DFT-PBEsol gives orthorhombic MoCr3 (Cmmm) (ε_[010] = +3%, uniaxial) a unit-cell edge length a of 2.906 Å, a lattice constant b of 4.278 Å, a cell parameter along the c axis of 8.011 Å, a mass per unit volume of 8.401 g/cm3, an average nearest-neighbor distance of 2.427 Å and a shortest Cr nearest-neighbour distance of 2.378 Å. PET-OMAD-S (machine-learned potential) predicts that tetragonal Ta2Si (I4/mcm) (under biaxial strain of +1.5% in the (001) plane) has an E_strained − E_unstrained of 6.441 meV per atom and a mean in-plane stress (negative in compression) of 4.333 GPa. DFT-PBEsol predicts that hexagonal InGa2N3 (P63mc) has a cell volume per atom of 12.7 Å^3/atom. SCAN gives rhombohedral ordered In0.5Al1.5O3 (R3) an enthalpy of formation of -2.97 eV per atom. DFT (LDA) gives trigonal ordered InSe0.75S0.25 (P3m1) a calculated Eg^dir of 0.171 eV. DFT-PBEsol gives orthorhombic InGa2As3 (Imm2) (remark: doubtful: the gap is so narrow that the bands may be crossed or inverted) a calculated Eg^dir of 0.050 eV. PBE+D3(BJ) gives 3R-MoS2 (R3m) (at p = 4 GPa) a calculated Eg^dir of 1.856 eV. DFT (LDA) gives tetragonal CoPt2Fe (P4/mmm) (in the unit cell of CoNi2Fe) a N(EF) of 1.260 states/eV per atom, a mean magnitude of the group velocity on the Fermi surface of 3.190 10⁵ m/s, a spin polarization ratio near the Fermi energy of 0.22 % and a largest local magnetic moment (spin contribution) of 2.200 μ_B. As measured, Ca3PbO (Pm-3m) has a volume of 22.77 Å³/atom (diffraction). MACE-MPA-0 (machine-learned potential) predicts that inverse perovskite Ca3PbO has a cell volume per atom of 23.6 Å^3/atom. In the lab, PtAl (P213) shows a formation enthalpy of -199.9 kJ/mol (quoted from the de Boer and Pretorius compilations). TPSS predicts that rhombohedral PtAl (R-3m) has an enthalpy of formation of -0.78 eV per atom. DFT-PBEsol gives orthorhombic MgSiAs2 (Pna21) a hole effective mass mh* harmonically averaged over directions of 0.285 m_0, an arithmetic mean of the Voigt and Reuss shear moduli of 26.55 GPa, an aggregate Young's modulus Y (VRH) of 69.73 GPa, a Poisson's ratio (Hill) of 0.313 and an aggregate compressional wave velocity VP of 5.226 km s⁻¹. SevenNet-l3i5 (machine-learned potential) predicts that Ba2ZrTiO6 (Amm2) has an enthalpy of formation of -3.16 eV per atom. PET-OMat-S (machine-learned potential) gives trigonal Ga3Al3N3As2P (P31m) (under biaxial strain of -3.6% in the (0001) plane) an E_strained − E_unstrained of 22.15 meV per atom and a mean in-plane stress (negative in compression) of -6.189 GPa. DFT-PBE gives cubic Ag2YAuCl6 (Fm-3m) a calculated VBM–CBM gap of 0.00 eV. MACE-MPA-0 (machine-learned potential) gives tetragonal ZrTi3VN5 (I4mm) an enthalpy of formation of -1.58 eV per atom. PBEsol+SOC predicts that TiWSe2 (P-3m1) has a calculated VBM–CBM gap of 0.00 eV. DFT (LDA) predicts that monoclinic ordered Sc0.75In0.25N (C2/m) (under biaxial strain of -3% in the (001) plane) has a calculated Eg^dir of 1.385 eV. DFT-PBEsol gives tetragonal Pb2TiSnO6 (P4/mmm) (at p = 10 GPa) a hole effective mass mh* harmonically averaged over directions of 0.438 m_0. r²SCAN+rVV10 predicts that 2H-WSe2 (under biaxial strain of +2.4% in the (0001) plane) has an E_strained − E_unstrained of 16.54 meV per atom and a mean in-plane stress (negative in compression) of 5.229 GPa. PBE+D3(BJ) gives monoclinic WMoS2Se2 (Pm) (under biaxial strain of +2% in the (001) plane) a longest S bond length in the first coordination shell of 2.422 Å and a relative change in the (001) interplanar spacing of -0.710 %. DFT (LDA) predicts that trigonal ordered Hg0.5Zn0.5S (P3m1) (under biaxial strain of -3.6% in the (0001) plane) has an E_strained − E_unstrained of 18.84 meV per atom and a mean in-plane stress (negative in compression) of -3.993 GPa. PBEsol+D3(BJ) gives In8TeSSe6 (R3m) (-2% biaxial strain in the (0001) plane) an effective mass of electrons of 0.09 m_0. PET-OMat-S (machine-learned potential) gives rhombohedral Rb4PtPd (R-3m) a cell volume per atom of 44.0 Å^3/atom. PBE+D3(BJ) gives tetragonal CuCl (P42/ncm) an energy relative to the I41/amd phase of -1.51 meV per atom.